Formula	Space group	Case	Functional	Remark	Result	observed
elpasolite Rb2NaCrF6(110) surface	-	11.9 Å slab	r2SCAN+rVV10	-	theoretical band gap 2.9 eV	-
ZnAs2F12	P-1, no. 2	2D form, 2 monolayers	DFT (r2SCAN)	-	theoretical smallest direct gap 5.257 eV	-
Mg3Cd2Zn2O7	Cm, no. 8	Al dopant on a Mg site (site 3 of 3), 1 out of 9	DFT (r2SCAN)	-	theoretical widest gap near the Fermi level 1.245 eV; theoretical gap between filled and empty levels 0.000 eV	-
Co2Ni	I41/amd, no. 141	-	DFT (r2SCAN)	-	volume 11 Å³ per atom	-
ZrNbW2N4	P-6m2	neutral W-on-Nb antisite, 32-atom cell	DFT (r2SCAN)	-	mean outward shift of the defect site's first shell of neighbours -0.045 Å; largest shift of a host atom 0.045 Å	-
Cu2WO5	C2/m, no. 12	N dopant on an O site (4-fold site), 1 out of 20	DFT-PBEsol	-	density of states within about 0.4 eV of the Fermi level 0.303 states/eV per atom; spin polarisation near the Fermi level -13.63 %; net spin moment of the cell 1.048 μB; largest spin moment on one atom 0.490 μB	-
Mg3Si2	-	(100)-oriented film, t ≈ 8 Å, outermost Mg atoms replaced with In	hybrid DFT (HSE06)	-	work function 3.8 eV	-
NbNi2(110) surface	Cmcm, no. 63	7.7 Å slab	optB86b-vdW	-	density of states within about 0.2 eV of the Fermi level 0.709 states/eV per atom	-
Tl2HgSe2(010) surface	Pbam, no. 55	11.4 Å slab	DFT (r2SCAN)	-	mean distance to the nearest neighbour 2.691 Å; distance between the film's outermost nuclei 9.841 Å; shortest distance between two atoms 2.437 Å	-
Pd6AgGa2	Fmmm, no. 69	-	hybrid DFT (HSE06)	-	theoretical band gap 0.0 eV	-
MnFe2F8(101) surface	I-42m, no. 121	4.3 Å slab	hybrid DFT (HSE06)	not the ground state	theoretical band gap 3.0 eV	-
Li3NbO4(010) surface	Pmn21, no. 31	11.2 Å slab	mBEEF	doubtful: it includes the strain energy of another functional's geometry	surface energy 0.5 J/m²	-
AuAl	Pnma, no. 62	Zn dopant on an Al site, 12.5% Zn substitution	r2SCAN+SOC	-	density of states within about 0.4 eV of the Fermi level 0.217 states/eV per atom	-
two-layer pseudowollastonite (CaSiO3)	C2/c	Zn substituting for Si (site 2 of 2), 1 in 6	DFT (r2SCAN)	-	net spin moment of the cell 2 μB; largest spin moment on one atom 0.754 μB	-
Cr2CoC	Pnma, no. 62	-	PBEsol+DMFT	-	largest lasting moment of a d shell in the paramagnet 0.223 μB; largest instantaneous moment of a d shell 1.944 μB; mass enhancement of the quasiparticles 1.332	-
LaCoIn5	P4/mmm, no. 123	Sr dopant on a La site, 1 out of 4	DFT (r2SCAN)	-	lattice constant a 4.636 Å; lattice constant c 7.641 Å; mean distance from the doped site to its 12 nearest neighbours 3.315 Å; change in volume per atom 0.117 %	-
L12 CrNi3	Pm-3m, no. 221	-	hybrid DFT (HSE06)	-	density of states within about 0.4 eV of the Fermi level 0.454 states/eV per atom; spin polarisation near the Fermi level 67.91 %; largest spin moment on one atom 3.376 μB	-
Ag2HfCl6	P-31m, no. 162	2D form, 1-layer-thick film	HISS+SOC	-	electron affinity 3.6 eV	-
In12SeS3	R-3m, no. 166	-	hybrid DFT (HSE06)	-	density of states within about 0.4 eV of the Fermi level 0.315 states/eV per atom; energy of mixing from In3Se and In3S in the R-3m structure 2.247 meV/atom	-
ScTi2Ru3	P4/mmm, no. 123	Ni dopant on a Ru site (next to 6 Ru and 8 Ti), 1 out of 12	r2SCAN+rVV10	-	density of states within about 0.4 eV of the Fermi level 0.339 states/eV per atom	-
Cs3HSe2O8 phase III	-	-	DFT (r2SCAN)	-	volume 20 Å³ per atom	Cs3HSe2O8 (P21/m): volume 18.91 Å³/atom (diffraction)
ReW2Ni12	I4/m	-	r2SCAN+rVV10	-	density of states within about 0.4 eV of the Fermi level 0.925 states/eV per atom; energy of mixing from ReNi4 and WNi4 in the I4/m structure -2.352 meV/atom	-
Ca2ScPd3	P4/mmm, no. 123	-	PET-OMAD-S (machine-learned potential)	without LO-TO splitting	highest zone-center phonon 233 cm⁻¹	-
CoRhNi6Cu6	Pm, no. 6	-	DFT-PBEsol	-	theoretical band gap 0.0 eV	-